DFT results

Ga<sub>2</sub>NAs (11-20) surface (R3m, no. 160), 7.2 Å thick layer by PET-OMAD-S (machine-learned potential) → surface energy 0.3 J/m2
LuLaO<sub>2</sub> (R-3m, no. 166) by WC → density of states within about 0.2 eV of the Fermi level 0.219 states/eV per atom
UIn<sub>3</sub> (Pm-3m, no. 221) by DFT (PBEsol) → density of states within about 0.4 eV of the Fermi level 1.479 states/eV per atom, largest spin moment on one atom 2.409 μB [measured: ordered moment = 1 μB (for U)]
ordered Hf<sub>0.5</sub>Ti<sub>0.5</sub>N (010) surface (Pmmn, no. 59), 4.4 Å thick layer by DFT (PBEsol) → density of states within about 0.2 eV of the Fermi level 0.438 states/eV per atom
Ga<sub>3</sub>AlP<sub>2</sub>As<sub>2</sub> (Fmm2, no. 42) by DFT (r2SCAN) → lattice constant a 7.865 Å, lattice constant b 7.867 Å, lattice constant c 11.13 Å
Sr<sub>2</sub>SnO<sub>4</sub> (Cmce, no. 64) by WC → formation energy -2.6 eV/atom
Ba<sub>3</sub>Ru<sub>2</sub>NiO<sub>9</sub> (P-3m1, no. 164), Re atom occupying a Ru lattice site, substituted fraction x = 1/4 by r2SCAN-L (remark: not the ground state) → computed gap between filled and empty levels 0.000 eV
Ti2PdSi2 (P4/mbm), neutral Si vacancy, 30-atom cell, from the pure elements by DFT (LDA) (remark: doubtful: it includes the strain energy of another functional's geometry) → formation energy 3.1 eV
LiO<sub>3</sub> (100) surface (Imm2, no. 44), 5.4 Å thick layer by DFT (PBEsol) → electron affinity 4.7 eV
Y2HfRh2 (P4/mbm) by DFT (PBEsol) → formation energy -0.6 eV/atom
ZrRh5In4 (P4/mmm) by PET-OMAD-S (machine-learned potential) (remark: doubtful: the cell is unstable against strain in DFT) → elastic constant C11 152.8 GPa, elastic constant C12 200.7 GPa, elastic constant C13 126.2 GPa, elastic constant C33 228.7 GPa, elastic constant C44 70.42 GPa
La<sub>5</sub>Y<sub>3</sub>S<sub>8</sub> (R-3m, no. 166), Ba atom occupying a La lattice site (site 1 of 3), substituted fraction x = 1/10 by hybrid DFT (HSE06) → computed gap between filled and empty levels 0.000 eV